unpassivated silicon (100) in the p(2×2) tilted-dimer structure, O atom (bonded to H and Si, and to Si of the surface) of intact adsorbed SiMe3(OH), at a coverage of 0.85/nm²
functional: r2SCAN ΔSCF on r2SCAN+rVV10 geometries
remark: not checked against measurements; at best metastable, as a reacted form is lower
core-level O 1s binding-energy shift (relative to O bonded to H and Si in gaseous SiMe3(OH)): 0.93 eV
initial-state part of the O 1s shift (relative to O bonded to H and Si in gaseous SiMe3(OH)): 3.55 eV
final-state (screening) part of the O 1s shift (relative to O bonded to H and Si in gaseous SiMe3(OH)): -2.62 eV

amorphous multicomponent oxide with In, Ga and Zn cations in a mole ratio of 1:1:2, 16 O atoms (those within 4 Å of the defect) at an O vacancy holding two H (charge 0; as two H on metals; the missing O was bonded to 1 In and 3 Zn; nearest metals Zn at 1.8 Å, In at 2.1 Å, Zn at 2.1 Å, Zn at 2.6 Å and Zn at 3.5 Å)
functional: DFT (r2SCAN)
remark: not checked against measurements; a learned potential made the glass
mean initial-state O 1s binding-energy shift (relative to the same atoms without the defect): 0.08 eV

NiAl (space group Pm-3m), (210) surface, outer planes as cut: Al/Ni/Al/Ni at depths of 0.0/0.6/1.3/1.9 Å
functional: r2SCAN+rVV10//rev-vdW-DF2
remark: not checked against measurements
work function: 4.4 eV
measured: NiAl (CsCl structure (B2), Pm-3m): work function 4.81 eV ((110) face, photoemission low-energy cutoff)

the C40 NbSi2(0001) / 4 atomic planes of hcp Ru(0001) / C40 NbSi2(0001) junction, listed from the bottom up, matched at 1:3:1 surface cells, strained by up to 1.6%, close-packed rows parallel
functional: DFT-PBEsol
remark: the same calculation in r2SCAN missed its lab check; an idealized interface
work of adhesion (between the Ru and the upper NbSi2): 5.27 J/m²

free-standing (011) slab of polar orthorhombic (Pca21) Hf0.5Zr0.5O2 with 8 cation layers, P ∥ c, alternating Hf/Zr planes, 1 H2O(ads) per face and 1 H⁺ moved (P+ face → P− face) per 37 Å²
functional: r2SCAN+rVV10
remark: not checked against measurements
change from the bulk in the spacing between cation layers 7 and 8 (counted from the polarization's positive face): -7.4 %

C6H6NO2⁺(aq), singlet, protonated at carboxyl O and ring N; ligand, in any protonation state: picolinate
functional: ωB97M-V/SMD//B3LYP-D4 with no outer waters
HOMO energy: -10.840 eV
LUMO energy (may be a diffuse state): -0.803 eV
continuum solvation energy: -257.7 kJ/mol
dipole moment (about the center of mass): 5.08 D

vanadium–vacancy pair, with V substituting for Mo and the vacancy on the S sublattice, in free-standing single-layer 2H-MoS2
functional: r2SCAN+rVV10
remark: not checked against measurements
binding energy (positive if they attract) (between neutral defects): 0.31 eV

pristine aluminum (111) substrate, F atom (bonded to 2 Al of the surface) of the adsorbed product of the step MoF6 → MoF5* + F*, at a coverage of 0.91/nm²
functional: RPBE ΔSCF on r2SCAN+rVV10 geometries
remark: its lab check passed, but had no case like this; the product may have lower forms
core-level F 1s binding energy (from the Fermi level, calibrated to one measured line): 685.92 eV

sulfur at the Σ5 (210)[001] symmetric tilt grain boundary in fcc rhodium, A = 0.81 nm² per solute
functional: DFT (r2SCAN)
remark: only its sign was checked against measurements; the host has moments that may be an artifact
Rice-Wang change in the work of separation per solute atom (negative if embrittling) (solute at its most stable site on either fracture surface): -1.98 eV
change in the work of separation per area (solute at its most stable site on either fracture surface): -0.39 J/m²

atomic O adsorbed on Mo(110) precovered with 2.3 (Cp) per nm², 1.75 nm² cell
functional: rev-vdW-DF2
shortest bond from adsorbate O to surface Mo: 2.04 Å

the gas-phase ion-pair formation e⁻ + InCl2(StBu) → InCl2⁻ + StBu⁺ (rearranged) + e⁻
functional: ωB97M-V//ωB97X-D3(BJ)
remark: not checked against measurements
thermochemical threshold energy at 0 K: 5.93 eV

amorphous multicomponent oxide with In, Ga and Zn cations in a mole ratio of 4:1:1, Ga atom (neighbours O at 1.87, 1.90, 1.92 and 2.01 Å; H at 1.78 Å; nearest metal Ga at 3.13 Å; 1.78 Å from the defect) at an O vacancy holding one H (charge -1; as H on metal; the missing O was bonded to 1 In and 2 Ga; nearest metals Zn at 1.7 Å, In at 1.8 Å, In at 2.3 Å, In at 2.4 Å and Ga at 3.5 Å)
functional: DFT (r2SCAN)
remark: not checked against measurements; a learned potential made the glass; metals trap two of the electrons, and in HSE06 such forms are almost never as stable as charge +1; without the cell's charged background, about 0.2 eV higher per unit of positive charge; with the core hole its sign may differ
initial-state Ga 1s binding-energy shift (relative to its element's mean in the defect-free film): 0.07 eV
initial-state Ga 1s binding-energy shift (relative to the same atom without the defect): 0.22 eV